DFT results

calcium bromide chloride (#10), (001) plane strained biaxially by +1.2%
functional: PBEsol
average ε_∞: 3.058
zero-frequency electronic refractive index (directional average): 1.749

ordered Hf0.5Ti0.5Si (#25)
functional: PBEsol
average DOS within approximately ±0.4 eV of the Fermi level: 0.488 states/eV per atom

HfTa4C5 (C2/m)
functional: PBEsol
average DOS within approximately ±0.2 eV of the Fermi level: 0.269 states/eV per atom

delta-tungsten mononitride
functional: rSCAN
average DOS within approximately ±0.2 eV of the Fermi level: 0.486 states/eV per atom
mean carrier speed at the Fermi energy: 7.423 10⁵ m/s
relative energy vs. the wurtzite polymorph: -32.96 meV per atom

ordered PtPdGe0.5Si1.5 (#6), (001) plane strained biaxially by -1%
functional: PBE
volume per atom: 15.5 Å³/atom

TaNbW2Se8 (Pmm2), +0.8% biaxial strain in the (010) plane
functional: rev-vdW-DF2
volume per atom: 21.6 Å³/atom

FeLa2O6Sc (#123)
functional: CHGNet 0.3.0 (machine-learned potential)
stiffness matrix element C44: 54.02 GPa
Poisson's ratio (Hill): 0.323
isotropic aggregate V_P: 6.505 km/s
polycrystalline transverse sound velocity: 3.324 km/s
Debye characteristic temperature from elastic data: 471.9 K

HfS3SeW (#156)
functional: LDA
volume per atom: 18.9 Å³/atom

stannic oxide (#180)
functional: AM05
volume per atom: 22.8 Å³/atom
measured: SnO2 (P42/mnm): volume = 11.97 Å³/atom (diffraction)

ordered Ta0.25Nb0.75N (#156), P = 9 GPa
functional: LDA
cell parameter a: 2.913 Å
c-axis lattice parameter: 11.09 Å
calculated density: 10.50 g/cm3
average nearest-neighbor distance ⟨d_NN⟩: 2.165 Å
shortest bond length from Nb to its first coordination sphere: 2.156 Å
longest Nb bond length in the first coordination shell: 2.226 Å

GaN5Sc3Y (#8)
functional: LDA
direction-averaged hole mass m_h (harmonic mean): 0.509 m₀

F5NiOSn (#12)
functional: PBE+U
volume per atom: 13.1 Å³/atom

Hf2S6Zr (#148), (0001) plane strained biaxially by +2%
functional: HSE06@PBE
calculated band gap E_g: 1.86 eV

Co2Fe3Pt (#65)
functional: PET-OMat-S (machine-learned potential)
G_H: 49.30 GPa
Young's modulus (Voigt–Reuss–Hill average): 135.1 GPa

ReSe4V (#187), keeping the MoReSe4 lattice
functional: PBE+D3(BJ)
net magnetization: 0.15 μ_B/atom

CSi3 (P-4m2)
functional: LDA
remark: without LO-TO splitting
highest-frequency Γ mode without LO–TO splitting: 639 1/cm

Sb2Se3V3 (#189), +2.4% axial strain in the [0001] direction
functional: PET-OMat-S (machine-learned potential)
volume per atom: 20.9 Å³/atom

Ga3AlAs4 (P3m1)
functional: HSE06@PBE
calculated band gap E_g: 1.37 eV
measured: Ga0.75Al0.25As (alloy, F-43m): band gap = 1.81 eV (film, 300 K, direct, reflectivity)

ordered GaTe0.25Se0.5S0.25 (#8)
functional: PET-OMat-S (machine-learned potential)
volume per atom: 25.5 Å³/atom

IrNi2PdSi4 (#6), (010) plane strained biaxially by +1%
functional: PBE
average DOS within approximately ±0.2 eV of the Fermi level: 0.284 states/eV per atom

CdCu (#227)
functional: PBE
lowest zone-centre optic mode frequency (negative when imaginary): 131.2 1/cm

manganese silicon nitride (#33)
functional: PBEsol
calculated band gap E_g: 1.33 eV
measured: band gap = 3.5 eV (powder, diffuse reflectance)

As3Ga4In3Sb4 (#160)
functional: MACE-MPA-0+D3(BJ) (machine-learned potential)
stiffness matrix element C44: 18.84 GPa

C8NbSi7 (#156)
functional: WC
remark: doubtful: it includes the strain energy of another functional's geometry
formation energy per atom: -0.17 eV atom⁻¹